Computed values

[PBE] B2 CoFe (space group Pm-3m), uniaxial [110] strain of -3%: volume = 11.3 A^3/atom; vs lab value: unstrained CoFe (Pm-3m): volume = 11.66 Å³/atom (diffraction)
[PBEsol] KEuHfNbO6 (space group F-43m): net magnetic moment μ = 0.70 Bohr magnetons per atom